Simulation summary

compound & symmetry & case & functional & remark & result & measured \\
\hline
WMnFeGa & P4222 & - & DFT (PBEsol) & - & V/N 12.3 Å³ per atom & - \\
niobium chromium boride Nb2CrB6 & P6/mmm & keeping the V2CrB6 lattice & PBEsol+DMFT & - & calculated bandgap energy 0.00 eV & - \\
neptunium nickel silicide NpNi2Si2 & I4/mmm & +0.75% biaxial strain parallel to (110) & DFT (PBEsol) & - & lattice parameter a 3.868 Å; avg. NN distance rNN 2.425 Å; first-shell Si bond distance (max.) 2.393 Å; relative change in the (110) interplanar spacing -0.740 % & unstrained NpNi2Si2 (ThCr2Si2 type, I4/mmm): a = 3.935, c = 9.466 Å \\
barium strontium manganese oxide BaSrMnO4 & I4mm & - & MS-PBEl & doubtful: it includes the strain energy of another functional's geometry & heat of formation -2.44 eV/atom & - \\
potassium manganese hydride KMn2H7 & Cmmm & - & DFT (PBEsol) & - & heat of formation -0.02 eV/atom & - \\
platinum tin selenide PtSnSe3 & C2/m & +5.4% shear, axes [100] and [010] & HSE06 hybrid DFT & - & calculated bandgap energy 1.56 eV & - \\
cesium zinc bismuth bromide CsZnBiBr6 & P-31c & - & DFT (PBEsol) & - & direction-averaged hole mass mh (harmonic mean) 3.480 m_0 & - \\
Ni2Se3S & C2/m & C2/m order with 33% unlike pairs & r²SCAN+D3(BJ) & - & heat of formation -0.35 eV/atom & - \\
Ti3S5Se & P3m1 & - & rev-vdW-DF2 & - & heat of formation -1.27 eV/atom & - \\
WO3 (tungstia) & P-42_1m & [001] axis strained uniaxially by -2.4% & HSE06 hybrid DFT & - & V/N 13.8 Å³ per atom & unstrained WO3 (P21/c): volume = 13.24 Å³/atom (diffraction) \\
RbCdSbCl6 & P312 & - & HSE06 hybrid DFT & - & calculated bandgap energy 4.34 eV & - \\
magnesium cadmium zinc sulfide MgCd2Zn3S6 & P3m1 & P3m1-type order, 21% pairs of dissimilar atoms & DFT (PBEsol) & - & direction-averaged hole mass mh (harmonic mean) 0.569 m_0; configurational energy relative to the ordered P3m1 structure containing 14% unlike pairs 0.735 meV per atom & - \\
sodium copper iodide Na4CuI5 & R-3m & - & GW (G0W0@r²SCAN) & - & calculated minimum direct band gap 3.485 eV & - \\
K2In2S3Te & C2 & +2% biaxial strain parallel to (010) & DFT (PBEsol) & - & calculated minimum direct band gap 1.760 eV & - \\
K2Se5 (dipotassium pentaselenide) & C2/m & - & r2SCAN meta-GGA & - & me* 0.46 m_0 & - \\
magnesium zinc oxide MgZn5O6 & C222 & +0.8% biaxial strain parallel to (010) & HSE06+D3(BJ) & - & calculated minimum direct band gap 2.759 eV & - \\